Simulation summary

[r2SCAN+rVV10] WSSe (P-6m2), P-6m2 chemical order, 30% hetero-pairs: theoretical bandgap = 0.9 eV; vs measured: WSSe (P3m1): optical gap 1.9 eV (film, 1 layer, 0 K, photoluminescence)
[PET-MAD-S 1.6 (machine-learned potential)] InGaAl4N6 (Cm): formation energy from the elements = -1.2 eV per atom